Simulation summary

Cd2SSe (space group P-6m2) was studied in r2SCAN, where its V/N equals 22.0 Å³/atom.

AlGaPSb (space group Pmm2) was studied in PW91, where its V/N equals 25.2 Å³/atom.

Within PBEsol, Li4AlTaO6 (space group Amm2) (-3% biaxial strain in the (100) plane) is found to have a V/N of 10.1 Å³/atom.

Cd2SnPb2Te5 (space group R3m) was studied in PET-MAD-S 1.6 (machine-learned potential), where its V/N equals 31.7 Å³/atom.

As measured, CdSe (P63mc) has a volume of 28.05 Å³/atom (diffraction). Within MACE-MPA-0 (machine-learned potential), wurtzite CdSe is found to have a V/N of 30.3 Å³/atom.

Experiment gives Si3N4 (P63/m) a volume of 10.39 Å³/atom (150 K, diffraction). Within BLYP, willemite-II Si3N4 (space group I-43d) is found to have a V/N of 10.1 Å³/atom.

Within SevenNet-l3i5+D3(BJ) (machine-learned potential), B2NP (space group P-6m2) (at 3 GPa) is found to have a V/N of 11.0 Å³/atom.

GdCu9In2 (space group P4/mbm) was studied in PBE+U, where its V/N equals 15.1 Å³/atom.

Within MACE-MPA-0 (machine-learned potential), CoMg3F8 (space group Cmmm) is found to have a V/N of 11.6 Å³/atom.

HgZnTl2Br6 (space group P4/mmm) (at a pressure of 4.5 GPa) was studied in PBEsol, where its V/N equals 27.1 Å³/atom.

Within SevenNet-0 (machine-learned potential), BiGeSbTe4 (space group I-4m2) is found to have a V/N of 33.7 Å³/atom.

Within PBE, Co2BaCN (space group Fmmm) (+3% (001) biaxial strain) is found to have a V/N of 18.1 Å³/atom.

Al4InP5 (space group R3m) (-3% [0001] uniaxial strain) was studied in PBEsol, where its V/N equals 21.3 Å³/atom.

Zn4CdSe5 (space group I-4m2) was studied in PET-MAD-S 1.6 (machine-learned potential), where its V/N equals 23.9 Å³/atom.

Ti5NbN6 (space group P-3m1) (+2.25% uniaxial strain along [1-100]) was studied in SevenNet-0 (machine-learned potential), where its V/N equals 9.9 Å³/atom.

As measured, NiLaO3 (R-3c) at ambient pressure has a volume of 11.25 Å³/atom (diffraction). cubic NiLaO3 (at a pressure of 2 GPa) was studied in SCAN, where its V/N equals 10.9 Å³/atom.

Sr2ZrTiO6 (space group Amm2) was studied in PBEsol, where its V/N equals 13.0 Å³/atom.

Cu6TeSe5 (space group P3m1) (+1% (0001) biaxial strain) was studied in PBE, where its V/N equals 21.4 Å³/atom.

Ta4O5S5 (space group P-1) was studied in MACE-MPA-0 (machine-learned potential) (remark: doubtful: it relaxed to a cell whose proportions differ from the given one's by over 8%), where its V/N equals 23.1 Å³/atom.

GaIn2BAs4 (space group Cm) (at 4 GPa) was studied in SevenNet-l3i5 (machine-learned potential), where its V/N equals 22.0 Å³/atom.

Within Stillinger-Weber (force field), Cd4HgSe2Te3 (space group Imm2) is found to have a V/N of 31.3 Å³/atom.

Within PET-OMat-S (machine-learned potential), In3Ga2P4As (space group Imm2) is found to have a V/N of 24.7 Å³/atom.

Ni3Ag3Sn2 (space group Pm) was studied in r2SCAN, where its V/N equals 15.7 Å³/atom.

V2Co (space group Fm-3m) was studied in r2SCAN, where its V/N equals 14.1 Å³/atom.